zinc-blende indium arsenide (space group F-43m, #216), (001)-plane biaxial strain: -4.5%; MACE-MPA-0 (machine-learned potential); E(ε) − E(0) 21.74 meV per atom; average in-plane normal stress (+ tensile, − compressive) -2.679 GPa
Ga4AlP2As3 (space group R3m), +0.5% biaxial strain in the (0001) plane; DFT-LDA; cell volume per atom 21 Å³ per atom
BaLiAgGeSe4 (space group I-4), +2% uniaxial strain along [001]; HSE06@PBE; computed smallest valence-to-conduction band gap at the same k-point 1.538 eV
rutile tin dioxide (space group P42/mnm, #136), (001)-plane biaxial strain: +1%; SevenNet-l3i5 (machine-learned potential) (remark: without LO-TO splitting); top zone-centre optical mode 707 cm-1 [expt.: unstrained SnO2 (rutile, P42/mnm): highest zone-centre phonon 779.2 cm⁻¹ (powder, Raman)]
ordered Mg0.5Zn0.5O (space group R-3m, #166), -2.4% (0001) biaxial strain, out-of-plane dimension fixed; GGA-PBE; E(ε) − E(0) 15.24 meV per atom; average in-plane normal stress (+ tensile, − compressive) -10.46 GPa
V2InC (space group P63/mmc, #194), (0001)-plane biaxial strain: -1.5%; r²SCAN; cell volume per atom 13 Å³ per atom
ordered Cd0.75Zn0.25S (space group P3m1, #156); DFT-LDA; computed smallest valence-to-conduction band gap at the same k-point 1.082 eV
α-cristobalite gallium phosphate, ε_[010] = +1.6%, uniaxial; SevenNet-0 (machine-learned potential); cell volume per atom 15 Å³ per atom [expt.: unstrained GaPO4 (C2221): volume 13.89 Å³/atom (diffraction)]